Pb2BiTaO6 (Pmm2); r²SCAN+rVV10; energy of formation: -1.9 eV per atom
H2PbFe2As2O10 (C2/m), -2% biaxial strain in the (100) plane; PBE; lattice constant a: 9.440 Å; lattice constant b: 6.131 Å; lattice constant c: 7.573 Å; density: 5.247 g/cm³; mean distance to the nearest neighbour: 1.620 Å; shortest distance from As to its first shell of neighbours: 1.689 Å [observed: H2PbFe2As2O10 (C2/m): a = 9.066, b = 6.286, c = 7.564 Å (X-ray structure refinement, on the paper's own axes); unstrained H2PbFe2As2O10 (carminite, Cccm): density = 5.46 g/cm³ (X-ray cell)]
Ni3TeO6 (nickel orthotellurate) (#146); r²SCAN (remark: not the ground state; doubtful: it includes the strain energy of another functional's geometry); energy of formation: -1.2 eV per atom [observed: formation enthalpy = -1265 kJ/mol (powder, 298 K, transpiration vapour pressure)]
w-BN (P63mc); r²SCAN+D3(BJ); volume: 6 Å³ per atom [observed: BN (F-43m): volume = 5.91 Å³/atom (diffraction)]
Al2NP (#156); SevenNet-0 (machine-learned potential); shear modulus (Hill average): 34.82 GPa; Young's modulus (Hill average): 92.53 GPa; elastic constant C11: 103.5 GPa; elastic constant C12: 49.96 GPa; elastic constant C13: 93.74 GPa; elastic constant C33: 265.9 GPa
Mo4STe7 (#156); rev-vdW-DF2; energy of formation: -0.3 eV per atom
GeSi3O8 (#81), +1.5% biaxial strain in the (001) plane; PET-MAD-S 1.6 (machine-learned potential); volume: 15 Å³ per atom
CaSnPbCl6 (P312), -2.4% biaxial strain in the (0001) plane; PBEsol; volume: 29 Å³ per atom
WMo4C5 (Amm2), -0.8% biaxial strain in the (001) plane; PBEsol; lattice constant a: 2.788 Å; lattice constant b: 14.35 Å; lattice constant c: 5.034 Å; density: 10.35 g/cm³; mean distance to the nearest neighbour: 2.170 Å; shortest distance from W to its first shell of neighbours: 2.168 Å
o-hafnium oxide (#29), +1.5% biaxial strain in the (001) plane; PBE; volume: 12 Å³ per atom [observed: unstrained HfO2 (P21/c): volume = 11.53 Å³/atom (diffraction)]
calcite-type indium borate, -1.5% biaxial strain in the (10-10) plane; r²SCAN; mean electron mass: 0.45 electron masses
Zn3InScO6 (#160); PBE (remark: doubtful: it includes the strain energy of another functional's geometry); energy of formation: -2.1 eV per atom
ZrVC2 (#166); RPBE; computed band gap: 0.0 eV
Fe5Ni3 (#65), +1.2% biaxial strain in the (100) plane; SevenNet-l3i5 (machine-learned potential); volume: 12 Å³ per atom
wurtzite cadmium telluride, -0.5% biaxial strain in the (0001) plane; PBEsol; lowest optical phonon at the zone centre (negative if imaginary): 26.84 cm⁻¹
cubic barium zirconate (#221), -1% biaxial strain in the (110) plane; MACE-MPA-0+D3(BJ) (machine-learned potential); energy relative to the unstrained cell: 2.885 meV/atom; mean in-plane stress, positive in tension: -3.099 GPa
AuLi7O4 (#166); PBE; hole mass (harmonic mean over directions): 2.232 m_e
Cd4HgS5 (#119), +4.5% shear strain between [100] and [001]; PBEsol0; computed smallest direct gap: 1.984 eV
InGaAl4N6 (#156); SevenNet-0 (machine-learned potential); energy of formation: -1.0 eV per atom
GeSnO2 (#129); rev-vdW-DF2; mean electron mass: 0.29 electron masses
layered perovskite La2Ag2Ti3O10, at 7.5 GPa; LDA; volume: 11 Å³ per atom [observed: La2Ag2Ti3O10 (I4/mmm) at ambient pressure: volume = 12.43 Å³/atom (diffraction)]
HfTiNb2N4 (#10), +0.75% biaxial strain in the (001) plane; PET-MAD-S 1.6 (machine-learned potential); energy relative to the unstrained cell: 1.146 meV/atom; mean in-plane stress, positive in tension: 2.292 GPa
Hg2Mn2SeTe3 (#156); r²SCAN (remark: doubtful: it relaxed to a cell whose proportions differ from the given one's by over 8%); net moment: 0.8 μB per atom
Fe3Ni (#221); LDA (remark: doubtful); density of states within about 0.2 eV of the Fermi level: 1.834 states/eV per atom; mean Fermi velocity: 2.695 10⁵ m/s
Ru2MoCN2 (#156); PBEsol; computed band gap: 0.0 eV
Si2C3 (#119), +1.8% shear strain between [110] and [001]; MEAM (force field); energy relative to the unstrained cell: 0.158 meV/atom; shear stress: 2.841 GPa
Al2InGaO6 (#146), at 2 GPa; BLYP+D3 (remark: doubtful); hole mass (harmonic mean over directions): 2.177 m_e
Ta4NbVN6 (#174), at 5 GPa; AM05; density of states within about 0.4 eV of the Fermi level: 0.198 states/eV per atom
Fe2PdMn (#156), +1% biaxial strain in the (0001) plane; PBEsol (remark: not the ground state; doubtful); density of states within about 0.2 eV of the Fermi level: 1.189 states/eV per atom; mean Fermi velocity: 2.670 10⁵ m/s; spin polarisation near the Fermi level: -12.19 %; largest spin moment on one atom: 2.300 μB; energy relative to the unstrained cell: 3.138 meV/atom; mean in-plane stress, positive in tension: 4.261 GPa
CsPbI3 (cesium lead iodide) (#221); HSE06@PBE; computed band gap: 1.6 eV
Ge2Si (#6); PW91; energy of formation: 0.0 eV per atom
PtTe2 (platinum ditelluride) (#164); optB88-vdW; density of states within about 0.2 eV of the Fermi level: 0.379 states/eV per atom; shear modulus (Hill average): 27.39 GPa; Young's modulus (Hill average): 69.02 GPa; elastic constant C11: 139.5 GPa; elastic constant C12: 44.19 GPa; elastic constant C13: 29.14 GPa